Ta2W2Ru (I4/mmm), neutral tungsten monovacancy, 25-atom cell
functional: DFT-HSE06
N(E) within ~0.4 eV of E_F: 0.419 states/eV per atom

aluminium thiophosphate (AlPS4) (C2/m)
functional: r²SCAN+D4
hole eff. mass (directional harmonic avg.): 1.155 mₑ

Mo3Al2C (P4_132)
functional: PBEsol+SOC
N(E) within ~0.4 eV of E_F: 0.676 states/eV per atom

BaLa2ZnS5 (I4/mcm), substitutional hafnium impurity at the lanthanum site, 1 in 8
functional: DFT-HSE06
calculated width of the largest electronic gap close to E_F: 1.526 eV
calculated energy gap between occupied and unoccupied states: 0.173 eV
net spin magnetization integrated over the cell: 0.999 μ_B
highest spin moment of any atom: 0.425 μ_B

CaAg2GeSi (I4mm), neutral Si vacancy, 25-atom cell, from the pure elements
functional: DFT-HSE06
remark: doubtful: it includes the strain energy of another functional's geometry
E_form: 1.0 eV

SrPd2In (R-3m)
functional: DFT-r2SCAN
volume: 24 Å3/atom

V5Al(100) slab (Cmmm), 8.6 Å film
functional: rev-vdW-DF2
calculated electronic band gap: 0.0 eV

L12 MnPt3(311) slab, 3.5 Å film
functional: DFT-r2SCAN
N(E) within ~0.2 eV of E_F: 0.849 states/eV per atom
spin polarisation in the vicinity of the Fermi level: 17.13 %
highest spin moment of any atom: 4.269 μ_B

Zr2TiAl3 (P63/mmc), neutral Al-on-Ti antisite, 36-atom cell, from the pure elements
functional: DFT-HSE06
remark: doubtful: it includes the strain energy of another functional's geometry
E_form: -1.2 eV

Y3Pd2Al (P4/mmm)
functional: DFT-PBEsol
formation energy per atom: -0.7 eV per atom

nickel tantalate (NiTa2O6) (P4_2/mnm), substitutional silicon impurity at the nickel site, 1 in 4
functional: AM05
calculated energy gap between occupied and unoccupied states: 0.000 eV

MnFeSi2 (P4/mmm), neutral manganese-on-iron antisite defect, 32-atom cell
functional: DFT-r2SCAN
remark: doubtful: the cells may be in different spin or electronic states, so their differences needn't come from the stated change
N(E) within ~0.4 eV of E_F: 0.495 states/eV per atom

ordered Hf1.5Zr0.5N (P-3m1), substitutional fluorine impurity at the nitrogen site (next to 6 Hf), 1 in 12
functional: optPBE-vdW
substitution energy: 0.4 eV

Cu2CrSe4 (I-42m), neutral chromium-on-copper antisite defect, 35-atom cell
functional: r²SCAN+rVV10
net spin magnetization integrated over the cell: 5 μ_B
highest spin moment of any atom: 3.056 μ_B

AgZnHgGaS2Se2 (Cm)
functional: DFT-PBEsol
volume: 23 Å3/atom

YScRhPt(110) slab (P4mm), 9.4 Å film
functional: DFT-r2SCAN
remark: doubtful
N(E) within ~0.2 eV of E_F: 0.554 states/eV per atom

Li2MgGeS4 (I-4), substitutional antimony impurity at the germanium site, 1 in 5
functional: WC
net spin magnetization integrated over the cell: 1 μ_B
highest spin moment of any atom: 0.118 μ_B

SnHg3S4 (I-42m)
functional: r²SCAN+SOC
remark: doubtful: it includes the strain energy of another functional's geometry
formation energy per atom: -0.2 eV per atom

ThCrS3 (Pnma), (100) surface, 14.2 Å film
functional: DFT-HSE06
remark: not the ground state; doubtful
calculated electronic band gap: 0.4 eV

MgLa2 (P4/mmm)
functional: DFT-PBEsol
N(E) within ~0.2 eV of E_F: 1.244 states/eV per atom

TaRu2In (P4/mmm)
functional: PET-MAD-S 1.6 (machine-learned potential)
bulk elastic modulus: 186 GPa

SrZn2In (R3m)
functional: r²SCAN+SOC
N(E) within ~0.2 eV of E_F: 0.407 states/eV per atom
mean Fermi speed: 6.751 10⁵ m/s

Ba3Sr3La2In8 (I4/mmm)
functional: SevenNet-0 (machine-learned potential)
volume: 35 Å3/atom

Mg2YCu2Ge2 (R-3m), substitutional tin impurity at the germanium site, 1 in 8
functional: DFT-PBEsol
substitution energy: 0.5 eV

ZnGa4Al5(110) slab (P2/m), 4.1 Å film
functional: DFT-r2SCAN
N(E) within ~0.2 eV of E_F: 0.382 states/eV per atom

InSnSb(11-20) slab (P3m1), 4.3 Å film
functional: DFT-r2SCAN
workfunction: 4.3 eV

ordered LaGa0.5Al2.5(010) slab (Amm2), 9.9 Å film
functional: rev-vdW-DF2
workfunction: 3.6 eV

CrRu3(11-20) slab (P-6m2), 6.7 Å film
functional: DFT-PBEsol
remark: doubtful
N(E) within ~0.2 eV of E_F: 1.208 states/eV per atom

ScFeO3 (Pnma)
functional: DFT-r2SCAN
highest spin moment of any atom: 4.051 μ_B
experiment: ScFeO3 (R3c): ordered moment = 3.71 μB (for Fe, 5 K, neutron powder diffraction)

Co4Pt (I4/m)
functional: DFT-HSE06
calculated electronic band gap: 0.0 eV

WPd2Au2 (Cm)
functional: DFT-r2SCAN
volume: 16 Å3/atom

Ti7Al (Fm-3m), neutral titanium monovacancy (next to 12 Ti), 32-atom cell, Al-rich
functional: WC
remark: doubtful: it includes the strain energy of another functional's geometry
E_form: 1.7 eV